| Compound | Space group | System | Functional | Remark | Computed bandgap energy [eV] | lab value |
|---|---|---|---|---|---|---|
| Sn2PtS3Se3 | P3m1 | +2.4% uniaxial strain along [0001], other dimensions held | HSE06+D3(BJ) | - | 0.87 | - |
| monoclinic Bi1 Nb1 O6 Pb2 | C2/m, monoclinic | fixed Ba2BiNbO6 cell | HSE06 | - | 2.84 | - |
| Zr2CuH2 | I4/mmm | - | HISS | doubtful: it relaxed to a cell whose proportions differ from the given one's by over 8% | 0.00 | - |
| BaAgP | Cmcm | - | HSE06 | - | 0.76 | - |
| GaAl3N4 | Cm | - | HSE06 | - | 4.91 | Al0.75Ga0.25N (alloy, wurtzite, P63mc): band gap 5.25 eV (film, 300 K, deep-UV photoluminescence) |
| trigonal Al8 As3 P4 Sb1 | P3m1, trigonal | - | WC | - | 0.29 | - |
| trigonal Sn1 Te2 Zn1 | P3m1, trigonal | - | r2SCAN | - | 0.34 | - |
| tetragonal Co2 Ni1 Pt1 Si2 | P-4m2, tetragonal | - | PBEsol+SOC | - | 0.00 | - |